Computed values

* GeSi8C9 (No. 119): r²SCAN, from the elastic constants longitudinal elastic wave velocity of the polycrystalline aggregate 11.69 km/s, S-wave velocity V_S of the polycrystalline aggregate 7.46 km/s, Debye temperature (T_D) derived from the elastic tensor 1104 K
* NbCuCs2Te4 (No. 29): r²SCAN, from the elastic constants longitudinal elastic wave velocity of the polycrystalline aggregate 2.14 km/s, S-wave velocity V_S of the polycrystalline aggregate 1.16 km/s, Debye temperature (T_D) derived from the elastic tensor 111 K
* Al4GeO8 (P-4m2): r²SCAN, from the elastic constants longitudinal elastic wave velocity of the polycrystalline aggregate 9.45 km/s, S-wave velocity V_S of the polycrystalline aggregate 5.53 km/s, Debye temperature (T_D) derived from the elastic tensor 870 K
* K2SiS4 (No. 2): r²SCAN, from the elastic constants longitudinal elastic wave velocity of the polycrystalline aggregate 3.91 km/s, S-wave velocity V_S of the polycrystalline aggregate 2.18 km/s, Debye temperature (T_D) derived from the elastic tensor 240 K
* cristobalite-type BPO4 (I-4): r²SCAN, from the elastic constants longitudinal elastic wave velocity of the polycrystalline aggregate 7.40 km/s, S-wave velocity V_S of the polycrystalline aggregate 4.87 km/s, Debye temperature (T_D) derived from the elastic tensor 726 K
* cubic BAs (F-43m): r²SCAN+rVV10, from the elastic constants longitudinal elastic wave velocity of the polycrystalline aggregate 7.90 km/s, S-wave velocity V_S of the polycrystalline aggregate 5.13 km/s, Debye temperature (T_D) derived from the elastic tensor 699 K [experiment: Debye temperature = 668 K (single crystal, calorimetric, low-temperature heat capacity)]
* AlSbO4 (Cmmm): r²SCAN, from the elastic constants longitudinal elastic wave velocity of the polycrystalline aggregate 8.38 km/s, S-wave velocity V_S of the polycrystalline aggregate 4.83 km/s, Debye temperature (T_D) derived from the elastic tensor 720 K
* VPt2O6 (No. 12): r²SCAN+U, from the elastic constants longitudinal elastic wave velocity of the polycrystalline aggregate 5.53 km/s, S-wave velocity V_S of the polycrystalline aggregate 2.74 km/s, Debye temperature (T_D) derived from the elastic tensor 395 K
* WTaHfB2 (No. 127): r²SCAN, from the elastic constants longitudinal elastic wave velocity of the polycrystalline aggregate 5.91 km/s, S-wave velocity V_S of the polycrystalline aggregate 3.60 km/s, Debye temperature (T_D) derived from the elastic tensor 507 K
* IrPTe (Pca21): r²SCAN, from the elastic constants longitudinal elastic wave velocity of the polycrystalline aggregate 5.48 km/s, S-wave velocity V_S of the polycrystalline aggregate 3.27 km/s, Debye temperature (T_D) derived from the elastic tensor 405 K
* Ba8AgP5 (P2221): r²SCAN+rVV10, from the elastic constants longitudinal elastic wave velocity of the polycrystalline aggregate 3.51 km/s, S-wave velocity V_S of the polycrystalline aggregate 1.99 km/s, Debye temperature (T_D) derived from the elastic tensor 203 K
* Al3InZnAs4Se (No. 160): r²SCAN, from the elastic constants longitudinal elastic wave velocity of the polycrystalline aggregate 5.18 km/s, S-wave velocity V_S of the polycrystalline aggregate 2.91 km/s, Debye temperature (T_D) derived from the elastic tensor 332 K